Compound  Symmetry  System  Theory  Remark  Result  experiment
trigonal Fe3CoPd2  P3m1  -  BLYP  -  net magnetization 1.72 μB/atom  -
orthorhombic HFeS2  Cmcm  under 6 GPa pressure  SCAN  doubtful  density of states N(E) averaged over approximately E_F ± 0.2 eV 0.621 states/eV per atom  -
AuAlCl4  R-3m  -  PBE+D3(BJ)  -  cell volume per atom 21.1 A^3/atom  -
monoclinic Pt2Ni2SiGe3  Pm  -  LAK  doubtful: it includes the strain energy of another functional's geometry  formation energy per atom -0.33 eV atom⁻¹  -
hexagonal MoSeTe  P-6m2  +2.25% strain along [1-100], no Poisson relaxation  PBE+D3(BJ)  -  lowest optical phonon frequency at Γ (imaginary shown as negative) 29.17 cm^-1  -
TiO2-B  -  under biaxial strain of -3% in the (001) plane  GFN1-xTB (tight binding)  -  cell volume per atom 10.2 A^3/atom  unstrained TiO2 (P42/mnm): volume = 10.39 Å³/atom (diffraction)
BaSrHf2O6  P4/mmm  -  DFT (r2SCAN)  -  calculated VBM–CBM gap 4.15 eV  -
hexagonal NaBeAs  P63/mmc  -  DFT (PBE)  -  calculated density 3.094 g cm⁻³; nearest-neighbor distance averaged over all atoms 2.529 Å; cell parameter a 3.834 Å; cell length c 9.016 Å; avg. NN distance at the Na site (12 neighbors) 3.159 Å  density = 3.16 g/cm³ (Ni2In type, directly measured density), a = 3.82, c = 8.948 Å (single crystal, powder and single-crystal diffraction)